Simulation summary

CsCl-type rubidium chloride / GW (G₀W₀@PBEsol) / calculated band gap 7.67 eV; vs experiment: RbCl (NaCl type, Fm-3m): band gap = 8.2 eV
CdHg2SeTe2 [P3m1], +3.6% shear strain between [1-100] and [11-20] / HSE (remark: doubtful: the gap is so narrow that the bands may be crossed or inverted) / calculated band gap 0.14 eV
In3GaP4 [Cm], +1% (100) biaxial strain / HSE06@PBE / calculated band gap 1.07 eV; vs experiment: In0.75Ga0.25P (P63mc): band gap = 1.6 eV (nanostructure, 10 K, photoluminescence assigned to band-to-band emission)
W3Ru3AlSi2 [P-62m], at 4 GPa / LAK / calculated band gap 0.00 eV
Cs4ClBr3 [Cmmm], -0.5% (001) biaxial strain / PBE+D4 / calculated band gap 4.36 eV
ScHf2TaO8 [I-4] / SCAN / calculated band gap 4.16 eV
HfTiO4 [I-4m2] / rSCAN / calculated band gap 2.65 eV; vs experiment: HfTiO4 (orthorhombic, Pbcn): optical gap = 3.42 eV (film, annealed, indirect allowed transition, XPS Hf:Ti 0.38:0.62, optical absorption)
Ir2Ni2SiGe3 [Pm], at 16 GPa / TPSS / calculated band gap 0.00 eV
GaB3P4 [P-43m], P-42m order / HSE06@PBE / calculated band gap 1.11 eV
Zr2SiGe [Immm], lattice parameters set to Ti2SiGe values / r²SCAN / calculated band gap 0.00 eV
SrAl2ZrO6 [I-42m] / GGA-PBEsol / calculated band gap 2.85 eV
SnPtS4 [P3m1] / DFT-LDA / calculated band gap 0.54 eV
Ga2Sb2SeS2Te3, 2D form / HSEsol / calculated band gap 0.00 eV
GeSi2O6 [C2] / GGA-PBE / calculated band gap 4.56 eV
CdNiPCl [I-4m2], lattice parameters set to MgNiPCl values / GGA-PBE / calculated band gap 0.00 eV
Si5C4Ge [P3m1], at a pressure of 16 GPa / DFT-LDA / calculated band gap 0.00 eV
In3PNSb [Imm2] / DFT-LDA / calculated band gap 0.00 eV
InGaN2 [P3m1] / GGA-PBEsol / calculated band gap 0.31 eV; vs experiment: In0.5Ga0.5N (alloy, wurtzite, P63mc): band gap = 1.75 eV (film, 295 K, optical absorption)
HZO [P-4m2] / AM05 / calculated band gap 4.24 eV
Mg4ZnCdO6 [Pm], +0.5% biaxial strain in the (001) plane / PBE0 / calculated band gap 4.81 eV
ZrSnSi2O8 [Immm], -1.5% (001) biaxial strain / GGA-PBEsol / calculated band gap 2.73 eV
ScGa3O6 [Cm] / GGA-PBEsol / calculated band gap 2.79 eV
Ga4P3Sb [Amm2], on the lattice of Ga4P3As / SCAN / calculated band gap 0.54 eV
titanium orthosilicate [F-43m] / GGA-PBE / calculated band gap 3.99 eV